With r2SCAN+rVV10, we obtain for GdTh₂As₂Te [P6₃/mmc] a calculated energy band gap of 0.00 eV.

Calculations on SnBr₂ [Fm-3m] (start: r²SCAN) with GW (G0W0 from r2SCAN) yield a calculated energy band gap of 3.48 eV. When SnBr2 (Pnma) is measured, the band gap is 3.4 eV.

Calculations on Li₅GeAs₃ [Imm2] with HSE06 yield a calculated energy band gap of 0.36 eV.

With HSE06, we obtain for Sn₅I₁₂ [P312] a calculated energy band gap of 0.81 eV.

Calculations on Cs₂Cu₂SnS₄ [C222] with HSEsol yield a calculated energy band gap of 1.94 eV.

With PBE0, we obtain for Ba₅Pb₁₁F₃₂ [Pm] a calculated energy band gap of 6.55 eV.

Calculations on CaLa₂S₄ [Pbam] (start: r²SCAN) with GW (G0W0 from r2SCAN) yield a calculated energy band gap of 2.65 eV. Experiment gives CaLa2S4 (Th3P4 type, I-43d) a band gap of 2.7 eV (powder).

With HSE06, we obtain for AgNO₂ [Imm2] a calculated energy band gap of 2.66 eV.

With HSE06, we obtain for CdZn₃S₄ [P-43m] a calculated energy band gap of 2.94 eV. As measured, Cd0.25Zn0.75S (alloy, P63mc) has a band gap of 3.2 eV (film, optical absorption).

Calculations on KAuS [Cmcm] with HSE06 with spin-orbit coupling yield a calculated energy band gap of 2.83 eV.

With HSE06, we obtain for Li₇AsTe₂ [Cmcm] a calculated energy band gap of 2.33 eV.

Calculations on delafossite CuAlO₂ [R-3m] with DD-r2SCANH with spin-orbit coupling yield a calculated energy band gap of 3.95 eV.

With HSE06, we obtain for Pb2ZrTiO6 [P4mm] a calculated energy band gap of 3.49 eV.

With HSE06, we obtain for Sr₂LaVO₆ [Cmc2₁] a calculated energy band gap of 4.11 eV.

Calculations on HfOsP [Pnma] with r²SCAN yield a calculated energy band gap of 0.00 eV. As measured, HfOsP (C22 (Fe2P type)) has a band gap of 0 eV (a metal, no gap).

Calculations on TlPt2O3 [R-3m] with HSE06 yield a calculated energy band gap of 1.94 eV.

With r2SCAN+U, we obtain for K₂Ag₄Cr₃O₁₂ [P1] (spin-restricted) a calculated energy band gap of 1.65 eV.

With DD-r2SCANH, we obtain for KLiSO4 [P31c] a calculated energy band gap of 10.19 eV.

With HSE06, we obtain for Ca(OH)₂ [C2/c] a calculated energy band gap of 6.20 eV.

With HSE06, we obtain for CsCu₃CdF₁₂ [R-3m] a calculated energy band gap of 2.68 eV.

With r²SCAN, we obtain for SrCuSF [Cmcm] a calculated energy band gap of 1.31 eV. Experiment gives SrCuSF (P4/nmm) a band gap of 3.1 eV.

With HSE06, we obtain for KLiMg₂H₆ [P312] a calculated energy band gap of 4.37 eV.

Calculations on alpha-HfNI with r2SCAN+D3 yield a calculated energy band gap of 2.08 eV.

Calculations on LiF [P-6m2] with HSE06 yield a calculated energy band gap of 11.35 eV. Measurements on LiF (Fm-3m) find a band gap of 13.7 eV (single crystal, direct).